In1 N1; PET-OMat-S+D3(BJ) (machine-learned potential); volume 16 Å³ per atom [lab value: volume 15.39 Å³/atom (diffraction)]
Pt in Fm-3m; optB88-vdW; volume 16 Å³ per atom [lab value: volume 15.09 Å³/atom (diffraction)]
Mg6 Se7 Zn1 in R-3m, #166; GGA-PBEsol; volume 20 Å³ per atom
Sr3ZrSn2O9 in Cmmm; GGA-PBEsol; volume 14 Å³ per atom